First-principles data

Formula; Space group; lab value; Functional; Remark; Result
monoclinic CsVTeO6; C2; -; hybrid DFT (HSE06); -; "computed least direct gap 2.75 eV; density 5.32 g/cm³"
Ba2AsCl; P3m1; -; r2SCAN+rVV10; -; computed least direct gap 1.33 eV
CeTh2O6; I4/mmm; -; hybrid DFT (HSE06); -; computed least direct gap 3.48 eV
trigonal ordered In0.5Ga1.5Se3; P31; -; DFT (r2SCAN); -; computed least direct gap 1.34 eV
orthorhombic In3P2SBr; Pmn21; -; hybrid DFT (HSE06); -; computed least direct gap 1.74 eV
TlSnBrF2; Amm2; -; rev-vdW-DF2; -; computed least direct gap 1.63 eV
orthorhombic KSm2CuSe4; Cmcm; -; hybrid DFT (HSE06); 4f levels left out; computed least direct gap 1.83 eV
rhombohedral ordered Cs0.5Na0.5N3; R-3m; -; hybrid DFT (HSE06); -; computed least direct gap 5.05 eV
orthorhombic BaTa2S4; P2221; -; hybrid DFT (HSE06); -; "computed least direct gap 1.01 eV; computed band gap with spin-orbit coupling 0.91 eV"
trigonal SmMgCuAs2; P3m1; -; hybrid DFT (HSE06); 4f levels left out; computed least direct gap 1.54 eV
orthorhombic KSnF3; Imm2; -; hybrid DFT (HSE06); -; "computed least direct gap 5.65 eV; computed band gap with spin-orbit coupling 5.06 eV"
rhombohedral double perovskite Ba2BiSbO6; -; -; hybrid DFT (HSE06); -; computed least direct gap 3.97 eV
trigonal CuScSe2; P3m1; -; hybrid DFT (HSE06); -; computed least direct gap 2.25 eV
NaCaTaS4; Pnma; -; hybrid DFT (HSE06); -; computed least direct gap 3.49 eV
hexagonal CsZnSb; P63/mmc; -; hybrid DFT (HSE06); -; computed least direct gap 1.23 eV
monoclinic RaSrMg2S4; Cm; -; hybrid DFT (HSE06); -; computed least direct gap 3.73 eV
rock-salt RbH; -; optical gap 4.91 eV (at an unstated temperature, by optical transmission); hybrid DFT (HSE06); -; computed least direct gap 3.90 eV
rhombohedral K3Ag3As2; R-3m; -; hybrid DFT (HSE06); -; computed least direct gap 1.71 eV
scheelite-type YAsO4; I41/a; YAsO4 (chernovite, I41/amd): density 4.87 g/cm³; hybrid DFT (HSE06); -; "computed least direct gap 6.23 eV; density 5.43 g/cm³; energy above competing phases 20 meV/atom"
hexagonal LiGeBr3; P63; -; r2SCAN+rVV10; -; computed least direct gap 2.98 eV
orthorhombic LiMgAsO4; Pnma; -; hybrid DFT (HSE06); -; computed least direct gap 5.81 eV
trigonal KGeAs; P3m1; -; hybrid DFT (HSE06); -; computed least direct gap 0.80 eV
rhombohedral Li2TiTeO6; R3; Li2TiTeO6 (Pnn2): band gap 3.67 eV; hybrid DFT (HSE06); -; computed least direct gap 4.53 eV
Ag2AlBS4; P2221; -; hybrid DFT (HSE06); -; computed least direct gap 3.33 eV
HOF; P212121; -; r2SCAN+rVV10; -; computed least direct gap 3.84 eV
tetragonal HgAl2S4; I-4; -; DFT (r2SCAN); -; computed least direct gap 2.61 eV
LiSCN; Pmn21; -; hybrid DFT (HSE06); -; computed least direct gap 4.65 eV
trigonal MoAs2Te2; P3m1; -; hybrid DFT (HSE06); -; "computed least direct gap 1.49 eV; density 5.73 g/cm³; energy above competing phases 2 meV/atom"
MgGeO3; R32; MgGeO3 (Pbca): optical gap 5.68 eV (polycrystal, 295 K, diffuse reflectance); DFT (r2SCAN); -; computed least direct gap 3.95 eV
rhombohedral In3AsSe3; R3m; -; HSE06+D3; -; "computed least direct gap 0.17 eV; density 5.75 g/cm³"
monoclinic PbSi2O5; C2; -; DFT (r2SCAN); -; computed least direct gap 4.25 eV
trigonal Ca3Ge3Te2S4; P-3m1; -; hybrid DFT (HSE06); -; computed least direct gap 1.29 eV